compound	symmetry	theory	volume per atom [Å3/atom]	experimental value
Fe(PO4)F	#15	r2SCAN+U	12.2	-
TlCuMnCl6	#5	r2SCAN+U+rVV10	26.2	-
NiAl2TeO6	#15	r2SCAN+U	11.4	-
K3AuCl6	#14	r2SCAN+rVV10	27.7	-
Ta5Nb2V	Pbam	r2SCAN	17.6	-
TlPbCo2Cl8	#148	r2SCAN+U+rVV10	26.2	-
Rb2Pu(PO4)2	#147	r2SCAN	17.9	-
Ca4Sb2O	#11	r2SCAN+rVV10	27.6	Ca4Sb2O (I4/mmm): volume 25.53 Å³/atom (diffraction)
Sr4AgAu2	#8	r2SCAN	34.2	-
La2Cu2As3O	P21/m	r2SCAN	19.6	-
Ag2MnSb2S6	#12	r2SCAN	21.1	-
Rb4US5	I4	r2SCAN+rVV10	31.9	-